Simulation summary

formula, space group, system, method, remark, result, measured
V6MoFe, P4/mmm, "neutral Mo vacancy, 32-atom cell, from the pure elements", r²SCAN, -, E_form 3.8 eV, -
Ga3AlP2Sb2, Pm, "neutral vacant Ga site (VGa) (site 1 of 3), 32-atom supercell", HSE, -, calculated HOMO-LUMO gap 0.000 eV, -
Y2SiSe, R-3m, "(10-10) surface, 3.5 Å slab", HSE, doubtful: it includes the strain energy of another functional's geometry, E_surf 1.3 J/m2, -
CdCo2F6, P-31m, "(10-11) surface, 13.2 Å slab", BLYP, -, E_vac − E_CBM 5.0 eV, -
MgO2, Pa-3, "Se at the O position (SeO), site fraction 1/32", BLYP, -, calculated largest eigenvalue gap in the neighborhood of the Fermi level 3.092 eV; calculated HOMO-LUMO gap 3.092 eV, "MgO2 (Pa-3): optical gap 4.41 eV (nanostructure, UV-Vis absorption)"
In2ZrI6, R-3, "sheet, 1 layer", r2SCAN+rVV10, -, valence band maximum below the vacuum level 5.7 eV, -
Ti2Fe, I4/mmm, "(101) surface, 8.4 Å slab", r2SCAN+rVV10, -, N(E) within ~0.2 eV of E_F 0.864 states/eV per atom, -
Pt5Al, P-62m, "(10-10) surface, 8.3 Å slab", GGA-PBEsol, -, N(E) within ~0.2 eV of E_F 1.229 states/eV per atom, -
Na3Sn2F6Cl, R-3c, -, GGA-PBEsol, -, Voigt–Reuss–Hill shear modulus 7.84 GPa; aggregate Young's modulus Y (VRH) 20.85 GPa; elastic tensor component C11 36.16 GPa; elastic tensor component C12 22.82 GPa, -
TiNbSi4, C2/m, "(100) surface, 13.6 Å film", GGA-PBEsol, -, N(E) within ~0.2 eV of E_F 0.574 states/eV per atom, -
Cu2GeSeTe2, Imm2, "(010) surface, 12.3 Å film", HSE, doubtful: it includes the strain energy of another functional's geometry, E_surf 0.2 J/m2, -
Ba4TiCoO8, Cmmm, -, GGA-PBEsol, -, formation energy -2.6 eV atom⁻¹, -
Sc3PdCu8, P3m1, "neutral vacant Sc site (VSc) (next to 12 Cu, 3 Pd and 1 Sc), 36-atom supercell", r²SCAN, -, mean outward displacement of first-shell atoms from the defect site -0.010 Å; maximum atomic displacement in the host lattice 0.180 Å, -
Sc3InO, R-3m, "P at the O position (PO), site fraction 1/7", HSE, -, N(E) within ~0.4 eV of E_F 0.557 states/eV per atom, -
TaRuFeAl, F-43m, "neutral antisite Fe on the Ta sublattice (FeTa), pure-element reservoirs, 32-atom supercell", r2SCAN+rVV10, -, E_form 1.9 eV, -
Hf2TaSe3Te3, Cm, "sheet, 1 layer", r2SCAN+D3(BJ)-ATM+SOC, -, N(E) within ~0.2 eV of E_F 0.383 states/eV per atom, -
HoAu2Si2, I4/mmm, "(100) surface, 8.5 Å film", GGA-PBEsol, -, N(E) within ~0.2 eV of E_F 1.210 states/eV per atom; spin polarization P close to the Fermi level -66.11 %; largest atomic spin magnetic moment 3.550 μB, -
LaYAuSi3, Fmmm, "Cu at the Au position (CuAu), site fraction 1/4", vdW-DF-C09, doubtful: it includes the strain energy of another functional's geometry, substitution energy E_sub 0.4 eV, -
YSc2Al, P4mm, "(110) surface, 11.7 Å film", HSE, -, calculated energy band gap 0.0 eV, -
KLiMnCl6, P312, "(11-20) surface, 9.3 Å slab", GGA-PBEsol, -, valence band maximum below the vacuum level 6.9 eV, -
Ba2CaAl2P4, C2/m, -, TPSS, -, calculated energy band gap 0.5 eV, -
Sc2Co3Si, P63/mmc, "(10-10) surface, 4.3 Å slab", HSE, -, N(E) within ~0.2 eV of E_F 0.393 states/eV per atom; largest atomic spin magnetic moment 1.928 μB, -
Sr3SeTe2, Immm, "(001) surface, 13.8 Å slab", HSE, -, mean nearest-neighbour distance 3.187 Å; slab thickness d between the centres of the outermost atoms 11.81 Å; smallest interatomic separation 3.042 Å, -
Pt2NiCuAl6, P3m1, "Ge at the Al position (GeAl) (next to 3 Cu and 3 Pt), site fraction 1/24", r²SCAN, -, substitution energy E_sub 1.5 eV, -
ZnSiO3 ilmenite, -, "In at the Zn position (InZn), site fraction 1/8", GGA-PBEsol, doubtful, net spin magnetic moment per cell 0.407 μB; largest atomic spin magnetic moment 0.062 μB, -
Fe7Co2Al3, Immm, -, EAM (force field), -, bulk modulus K 140 GPa, -
Ba5InGa2, I4/mcm, -, HSE, -, N(E) within ~0.4 eV of E_F 0.873 states/eV per atom, -
SrAgBi, P4/nmm, "(001) surface, 7.5 Å slab", r²SCAN, -, E_surf 0.4 J/m2, -
AuCu2In, I-4m2, "neutral vacant Au site (VAu), pure-element reservoirs, 36-atom supercell", PET-OMat-S (machine-learned potential), -, E_form 0.9 eV, -
TiMnRh2, P4/mmm, -, SevenNet-l3i5 (machine-learned potential), -, volume 15 Å³ per atom, -
HfNi6Sn, P4/mmm, "Bi substituting for Sn, 1 in 4", r2SCAN+SOC, "doubtful: the average over energy may be far from the value at the Fermi level itself, and can even change the other way", N(E) within ~0.4 eV of E_F 0.490 states/eV per atom, -
CdCl2-type CoCl2, R-3m, "two-dimensional structure, 2L", HSE, -, E_vac − E_CBM 4.0 eV, -